1. Mn2C (#87): r²SCAN maximum local magnetic moment 2.93 Bohr magnetons, magnetization 1.81 T, modulus of the electron spin polarization P(E_F) 6 %, energy of the lowest non-ferromagnetic order relative to the ferromagnetic state 24 meV per magnetic atom
2. Ni3Ir4Zn (P-6m2): r²SCAN maximum local magnetic moment 0.93 Bohr magnetons, magnetization 0.51 T, modulus of the electron spin polarization P(E_F) 51 %, energy of the lowest non-ferromagnetic order relative to the ferromagnetic state 24 meV per magnetic atom
3. hexagonal gadolinium indate: r²SCAN (remark: the magnetic order is undecided) maximum local magnetic moment 6.87 Bohr magnetons, magnetization 0.38 T, energy of the lowest non-ferromagnetic order relative to the ferromagnetic state -3 meV per magnetic atom
4. Ag8InAl6MoF32 (#2): r²SCAN (remark: the magnetic order is undecided) maximum local magnetic moment 1.67 Bohr magnetons, magnetization 0.06 T, energy of the lowest non-ferromagnetic order relative to the ferromagnetic state 0.0 meV per magnetic atom
5. AlIrO4 (#65): r²SCAN maximum local magnetic moment 0.67 Bohr magnetons, magnetization 0.00 T, modulus of the electron spin polarization P(E_F) 0.00 %, energy of the lowest non-ferromagnetic order relative to the ferromagnetic state -84 meV per magnetic atom
6. Y7TiGeW7O32 (P1): r²SCAN+U (remark: the magnetic order is undecided) maximum local magnetic moment 0.42 Bohr magnetons, magnetization 0.02 T
7. ZnMn3Al8O16 (#115): r²SCAN+U (remark: the magnetic order is undecided) maximum local magnetic moment 4.02 Bohr magnetons, magnetization 0.21 T, energy of the lowest non-ferromagnetic order relative to the ferromagnetic state -19 meV per magnetic atom
8. Ti9Ru15Ge8 (#216): r²SCAN maximum local magnetic moment 1.10 Bohr magnetons, magnetization 0.06 T, modulus of the electron spin polarization P(E_F) 76 %, energy of the lowest non-ferromagnetic order relative to the ferromagnetic state 9 meV per magnetic atom
9. Sr8Cu4(NO4)(AsO4)7 (#6): GGA-PBEsol maximum local magnetic moment 0.57 Bohr magnetons, magnetization 0.00 T, energy of the lowest non-ferromagnetic order relative to the ferromagnetic state -32 meV per magnetic atom
10. VP2O7 (I212121): r²SCAN+U maximum local magnetic moment 0.72 Bohr magnetons, magnetization 0.00 T, energy of the lowest non-ferromagnetic order relative to the ferromagnetic state -1 meV per magnetic atom
11. BaCa (#123): r²SCAN maximum local magnetic moment 0.23 Bohr magnetons, magnetization 0.00 T, modulus of the electron spin polarization P(E_F) 0.00 %, energy of the lowest non-ferromagnetic order relative to the ferromagnetic state -18 meV per magnetic atom
12. MnTi23O48 (Cm): r²SCAN+U (remark: the magnetic order is undecided) maximum local magnetic moment 2.55 Bohr magnetons, magnetization 0.04 T, energy of the lowest non-ferromagnetic order relative to the ferromagnetic state 0.0 meV per magnetic atom
13. 4H(b)-tantalum diselenide: r²SCAN+D4 (remark: the magnetic order is undecided) maximum local magnetic moment 0.35 Bohr magnetons, magnetization 0.00 T, modulus of the electron spin polarization P(E_F) 0.00 %
14. Sr7Cu24PdO32 (#35): r²SCAN+U maximum local magnetic moment 0.64 Bohr magnetons, magnetization 0.00 T
15. GdNi3 (P3m1): r²SCAN maximum local magnetic moment 7.15 Bohr magnetons, magnetization 1.34 T, modulus of the electron spin polarization P(E_F) 48 %; vs lab value: GdNi3 (R-3m): saturation moment per atom 1.655 μB (polycrystal, 2 K, SQUID hysteresis loops)
16. EuIn2Ga8HfF36 (#5): r²SCAN (remark: the magnetic order is undecided) maximum local magnetic moment 6.44 Bohr magnetons, magnetization 0.12 T, modulus of the electron spin polarization P(E_F) 74 %, energy of the lowest non-ferromagnetic order relative to the ferromagnetic state 0.0 meV per magnetic atom
17. GdCu8Cd3InGe3Te4Se12 (Pm): r²SCAN+rVV10 (remark: the magnetic order is undecided) maximum local magnetic moment 6.99 Bohr magnetons, magnetization 0.10 T, energy of the lowest non-ferromagnetic order relative to the ferromagnetic state 0.0 meV per magnetic atom
18. K3BaTa2W2O12 (#224): r²SCAN maximum local magnetic moment 0.06 Bohr magnetons, magnetization 0.02 T, modulus of the electron spin polarization P(E_F) 5 %
19. CaRhTeO6 (P312): r²SCAN (remark: the magnetic order is undecided) maximum local magnetic moment 0.50 Bohr magnetons, magnetization 0.10 T, energy of the lowest non-ferromagnetic order relative to the ferromagnetic state 0.0 meV per magnetic atom
20. Sc6Ta3C8 (#162): r²SCAN (remark: the magnetic order is undecided) maximum local magnetic moment 0.03 Bohr magnetons, magnetization 0.05 T, modulus of the electron spin polarization P(E_F) 16 %
21. corundum-type titanium sesquioxide: HSEsol maximum local magnetic moment 0.51 Bohr magnetons, magnetization 0.00 T
22. Ti2Co3Ni3 (#194): r²SCAN maximum local magnetic moment 1.25 Bohr magnetons, magnetization 0.36 T, modulus of the electron spin polarization P(E_F) 75 %, energy of the lowest non-ferromagnetic order relative to the ferromagnetic state 70 meV per magnetic atom
23. Pb8Tc2O11 (#126): r²SCAN maximum local magnetic moment 1.85 Bohr magnetons, magnetization 0.00 T, energy of the lowest non-ferromagnetic order relative to the ferromagnetic state -125 meV per magnetic atom
24. La5Ni3Ga2Si3IF (#160): r²SCAN+rVV10 (remark: the magnetic order is undecided) maximum local magnetic moment 0.12 Bohr magnetons, magnetization 0.01 T, modulus of the electron spin polarization P(E_F) 19 %, energy of the lowest non-ferromagnetic order relative to the ferromagnetic state 0.0 meV per magnetic atom